When hexagonal La₃MnAl₃Ge₂ in P6̄2m, no. 189 is calculated with DFT-r2SCAN, the Fermi-level DOS projected onto La 5d orbitals (per eV per La atom) is 0.57, the Fermi-level DOS projected onto La 4f orbitals (per eV per La atom) is 0.059, the Fermi-level DOS projected onto Mn 3d orbitals (per eV per Mn atom) is 0.73, the Fermi-level DOS projected onto Al 3p orbitals (per eV per Al atom) is 0.18, the Fermi-level DOS projected onto Ge 4s orbitals (per eV per Ge atom) is 0.015 and the Fermi-level DOS projected onto Ge 4p orbitals (per eV per Ge atom) is 0.17.
As measured, BaHo2ZnO5 (Pnma) has a volume of 13.85 Å³/atom (diffraction). When orthorhombic BaHo₂ZnO₅ in Pnma, no. 62 is calculated with DFT-r2SCAN, the V/N is 13.6 Å³/atom.
We ran DFT-r2SCAN on rhombohedral Zn₆Ga₈Sn in R3̄, no. 148 and found that its d_NN(Zn–Ga) is 2.61 Å and its d_NN(Ga–Sn) is 2.96 Å.
When Cu2V2O7 (P-1) is measured, the volume is 12.24 Å³/atom (diffraction). When gamma-copper(II) pyrovanadate is calculated with DFT-r2SCAN, the V/N is 12.1 Å³/atom.
When orthorhombic RbPdPaS₃ in Cmcm, no. 63 is calculated with r2SCAN+rVV10, the electron density-of-states effective mass is 17 m_0, the effective DOS N_c (T = 300 K) is 1.7e+21 per cm³, the energy separation between the two lowest conduction bands is 0.00 eV, the m_h is 1.7 m_0, the m_dh* is 2.9 m_0 and the effective density of states in the valence band at 300 K is 1.3e+20 per cm³.
We ran DFT-r2SCAN on rhombohedral VPt₂Al₄ in R3̄m, no. 166 and found that its imaginary part of the interband dielectric function at 3 eV is 9.7 and its imaginary part of the interband dielectric function at 5 eV is 9.9.
When tetragonal VNiZn₂ in P4/mmm, no. 123 is calculated with DFT-r2SCAN, the magnetization M is 0.00 μ_B/atom.
When bilayer Ruddlesden–Popper La-327 in Cmcm, no. 63 is calculated with r2SCAN+U, the 2p-projected electron count per O site in the occupied bands is 4.9 and the E_F-referenced center of mass of the occupied O 2p partial DOS is -3.15 eV.
We ran r2SCAN+U+rVV10 shifted to the HSE06 gap on monoclinic KTlMn₂Cl₆ in C2/c, no. 15 and found that its threshold energy for direct absorption of 1 per micrometer is 5.42 eV, its calculated absorption onset relative to the band gap is 0.01 eV, its threshold energy for direct absorption of 10 per micrometer is 5.55 eV, its direct contribution to the absorption coefficient at 589 nm is 0.00 per μm and its ideal solar cell efficiency for a 0.5 μm thick absorber with direct absorption only is 0.0 %.
When BiRhS in P213 is calculated with DFT-r2SCAN, the avg. Bader vol. (Bi) is 22.4 Å³, the avg. Bader vol. (Rh) is 17.2 Å³ and the avg. Bader vol. (S) is 19.4 Å³.
We ran DFT-r2SCAN on rhombohedral Sc₄Ni₂PdCu in R3̄m, no. 166 and found that its wavelength of the dip in R(λ) is 430 nm and its reflectivity at the dip is 32 %.
Experiment gives NaGdS2 (R-3m) a saturation moment per atom of 1.8 μB (powder, 0.5 K, SQUID magnetometry). We ran DFT-r2SCAN on NaGdS2 in R-3m and found that its magnetization M is 0.00 μ_B/atom.
When tetragonal PtAg₃ in P4/mmm, no. 123 is calculated with DFT-r2SCAN, the avg. Bader vol. (Pt) is 18.1 Å³ and the avg. Bader vol. (Ag) is 16.1 Å³.
We ran DFT-r2SCAN on Hf3V2Ge3 in P63/mcm and found that its total DOS at the Fermi energy calculated with SOC is 0.38 per eV per atom.
When triclinic Ag₂AlTeSe₄ in P1, no. 1 is calculated with r2SCAN+rVV10, the imaginary part of the interband dielectric function at 0.5 eV is 4.5, the imaginary part of the interband dielectric function at 0.75 eV is 12, the imaginary part of the interband dielectric function at 1 eV is 7.1, the imaginary part of the interband dielectric function at 1.25 eV is 3.2, the imaginary part of the interband dielectric function at 1.5 eV is 3.1 and the imaginary part of the interband dielectric function at 2 eV is 5.4.
We ran r2SCAN+rVV10 on hexagonal InGaSe₃ in P6₁, no. 169 and found that its main component V_zz of the EFG tensor at In is -5.02 ×10²¹ V/m², its η_Q(In) is 0.95, its absolute value of the nuclear quadrupole coupling constant of indium is 93.7 MHz, its highest pure quadrupole resonance frequency of indium is 14.4 MHz, its main component V_zz of the EFG tensor at Ga is 2.64 ×10²¹ V/m² and its η_Q(Ga) is 1.